Simulation summary

DFT (r2SCAN) gives ScInN2 (P4/nmm) a B0 of 198 GPa.
hybrid DFT (HSE06) gives TaNbSb₂O₁₀ (Amm2) a B0 of 87 GPa.
DFT (PBEsol) predicts that InAlS₂ (C2/m) has a B0 of 28 GPa.
When BeTe (zinc blende (B3), F-43m) is measured, the bulk modulus is 66.8 GPa (powder, 300 K). PET-OMAD-S (machine-learned potential) predicts that BeTe (Cmc2₁) has a B0 of 59 GPa.